DFT results

Within DFT (PBEsol), tetragonal B3N2As (#119) (uniaxial strain ε = -2% along [100]) is found to have an E_strain of 5.727 meV atom⁻¹ and a uniaxial stress (tension positive) of -11.27 GPa.
Within PET-OMAD-S (machine-learned potential), Cd2SeTe (P-4m2) (remark: without LO-TO splitting) is found to have a maximum zone-center phonon frequency (no LO-TO splitting) of 168 cm^-1.
cubic calcium fluoride (#225) (biaxially strained by -1% in the (001) plane) was studied in PET-MAD-S 1.6 (machine-learned potential), where its mean phonon thermal conductivity κph at a temperature of 300 K equals 9.896 W/mK, its 300 K lattice thermal conductivity (LTC) transverse to the c axis equals 9.570 W/mK, its κph ∥ c at 300 K equals 10.55 W/mK and its average lattice thermal conductivity of the isotopically pure crystal at 300 K equals 9.947 W/mK. Experimentally, unstrained CaF2 (Fm-3m) has a thermal conductivity of 9.71 W/(m K) (298 K). Experimentally, unstrained CaF2 (fluorite, Fm-3m) has a thermal conductivity of 10 W/(m K) (273 K) and a thermal conductivity of 9.5 W/(m K) (298 K, natural).
Within HSE06@PBE, cubic indium phosphide (#216) is found to have a computed smallest direct gap of 1.349 eV. Measurements on it find a band gap of 1.35 eV (300 K).
Within r2SCAN meta-GGA, rhombohedral RbScS2 (rubidium scandium sulfide) (#166) (remark: doubtful: it includes the strain energy of another functional's geometry) is found to have an E_f of -2.03 eV/atom.
Within DFT (PBEsol), NiAs-type nickel bismuthide (remark: without LO-TO splitting) is found to have a maximum zone-center phonon frequency (no LO-TO splitting) of 220 cm^-1.
Within DFT (PBE), Ruddlesden-Popper Sr2TiO4 (I4/mmm) is found to have a directionally averaged hole effective mass (harmonic mean) of 1.492 mₑ.
Within DFT (PBEsol), cubic Ni-Cu-Al compound NiCu2Al (#216) is found to have a compression modulus of 172 GPa.
Within mBJ, ceria (CeO2) (Fm-3m) is found to have a computed band gap of 2.04 eV. Measurements on CeO2 (Fm-3m) find a band gap of 3.2 eV (bulk).
Within DFT (PBEsol), hexagonal TaMo2N3 (tantalum molybdenum nitride) (#189) is found to have a density of states within about 0.2 eV of the Fermi energy of 0.527 states/eV per atom, a shear modulus (VRH average) of 193.9 GPa, a Hill Young's modulus EH of 495.2 GPa, an elastic stiffness constant C11 of 658.1 GPa, an elastic stiffness constant C12 of 190.1 GPa and an elastic stiffness constant C13 of 214.0 GPa.
Within DFT-LDA, tetragonal KCdAs (potassium cadmium arsenide) (#129) is found to have an average volume per atom of 25.4 Å3/atom.
InAlP2 (P3m1) was studied in WC, where its average volume per atom equals 22.8 Å3/atom.
rhombohedral K4HgP2 (potassium mercury phosphide) (#166) was studied in DFT (PBEsol), where its elastic stiffness constant C33 equals 44.43 GPa, its elastic stiffness constant C44 equals 5.97 GPa, its isotropic Poisson ratio (VRH) equals 0.286, its vL (polycrystal) equals 3.247 km s⁻¹, its aggregate shear-wave velocity VS equals 1.778 km s⁻¹ and its Debye characteristic temperature from elastic data equals 180.6 K.
Within PET-MAD-S 1.6+D3(BJ) (machine-learned potential), wurtzite CdSe (P63mc) is found to have a mean phonon thermal conductivity κph at a temperature of 300 K of 6.675 W/mK, a 300 K lattice thermal conductivity (LTC) transverse to the c axis of 6.398 W/mK, a κph ∥ c at 300 K of 7.230 W/mK and an average lattice thermal conductivity of the isotopically pure crystal at 300 K of 6.846 W/mK. As measured, it has a thermal conductivity of 6.2 W/(m K) (wurtzite, single crystal), a thermal conductivity of 6.2 W/(m K) (hexagonal, point group 6mm, single crystal, in the basal plane, 293 K) and a thermal conductivity of 6.9 W/(m K) (hexagonal, point group 6mm, single crystal, along c, 293 K).
tetragonal Pt-Co-Ni-Al compound PtCoNiAl3 (#99) was studied in SevenNet-0 (machine-learned potential), where its shear modulus (VRH average) equals 26.77 GPa, its Hill Young's modulus EH equals 76.29 GPa, its elastic stiffness constant C11 equals 179.8 GPa, its elastic stiffness constant C12 equals 163.9 GPa, its elastic stiffness constant C13 equals 158.6 GPa and its elastic stiffness constant C33 equals 203.7 GPa.
tetragonal Ti-Ta-Ru compound TiTaRu2 (#123) was studied in DFT (PBEsol), where its Debye characteristic temperature from elastic data equals 363.4 K.
AuCu3-type YPt3 (biaxially strained by +1% in the (001) plane) was studied in DFT (PBEsol), where its density equals 16.55 g/cm³, its average distance from each atom to its closest neighbor equals 2.871 Å, its shortest Pt–neighbor distance in the first coordination shell equals 2.871 Å, its largest Pt–ligand distance in the first coordination shell equals 2.901 Å and its lattice strain perpendicular to the (001) planes equals -1.060 %.
cubic W-Nb compound WNb (#221) was studied in DFT (PBEsol), where its electron-phonon coupling constant λ equals 0.258 and its electron mean free path at 300 K equals 17.57 nm.
rhombohedral AlBAs2 (#160) (biaxially strained by +0.8% in the (0001) plane) was studied in HSE06 hybrid DFT, where its computed smallest direct gap equals 1.259 eV.
Within revTPSS, 3C-silicon carbide (biaxially strained by -1.2% in the (001) plane) is found to have an average volume per atom of 10.2 Å3/atom. In experiments on unstrained SiC (F-43m), the volume is 10.35 Å³/atom (diffraction).
cubic Mg-La compound MgLa (#221) (using the MgY cell parameters) was studied in DFT (PBEsol), where its density of states within about 0.2 eV of the Fermi energy equals 0.897 states/eV per atom, its average vF equals 4.436 10⁵ m/s, its Drude plasma energy ħω_p averaged over directions equals 4.563 eV and its direction-averaged ρλ equals 11.87 10⁻¹⁶ Ω m².
cristobalite-type boron phosphate (#82) (biaxially strained by +3% in the (100) plane) was studied in r2SCAN meta-GGA, where its conduction-band effective mass equals 0.57 mₑ.
cubic Zr3WN4 (zirconium tungsten nitride) (#221) was studied in DFT (PBEsol), where its compression modulus equals 295 GPa.
Within DFT (PBEsol), B19 TiPt (using the MoPt cell parameters) is found to have a density of states within about 0.2 eV of the Fermi energy of 0.981 states/eV per atom, an average vF of 3.362 10⁵ m/s, a Drude plasma energy ħω_p averaged over directions of 5.073 eV and a direction-averaged ρλ of 8.474 10⁻¹⁶ Ω m².
tetragonal Ru-Rh-Pt compound Ru2RhPt (#99) was studied in DFT (PBE), where its density of states within about 0.2 eV of the Fermi energy equals 1.141 states/eV per atom, its average vF equals 4.657 10⁵ m/s, its Drude plasma energy ħω_p averaged over directions equals 7.898 eV, its Drude plasma frequency for light polarized in the basal plane equals 8.457 eV, its Drude plasma energy ħω_p along the c axis equals 6.639 eV and its direction-averaged ρλ equals 4.593 10⁻¹⁶ Ω m².
hexagonal lanthanum oxysulfide (+2.4% (0001) biaxial strain, out-of-plane dimension fixed) was studied in LAK, where its computed smallest direct gap equals 3.668 eV.
rhombohedral ordered In0.5Al0.5N (#166) was studied in SCAN, where its conduction-band effective mass equals 0.20 mₑ.
Within PBE0@PBE, B1 barium oxide is found to have a computed smallest direct gap of 4.085 eV. In experiments on it, the smallest direct gap is 3.98 eV (NaCl type, single crystal, 2 K, direct gap at X point).
Ga4P3As (P-4m2) was studied in DFT (PBEsol), where its shear modulus (VRH average) equals 50.56 GPa, its Hill Young's modulus EH equals 125.7 GPa, its elastic stiffness constant C11 equals 157.8 GPa, its elastic stiffness constant C12 equals 28.77 GPa and its elastic stiffness constant C13 equals 57.78 GPa.
Within DFT (PBEsol), trigonal cadmium metaarsenate (#162) (uniaxial strain ε = +0.75% along [0001]) is found to have a mean transverse normal strain of -0.121 %.
Within DFT-LDA, gamma-TiAl (P4/mmm) is found to have an average volume per atom of 15.3 Å3/atom.
Within HSE06 hybrid DFT, B2NAs (P-4m2) (+1.5% uniaxial strain along [110]) is found to have a computed smallest direct gap of 0.696 eV.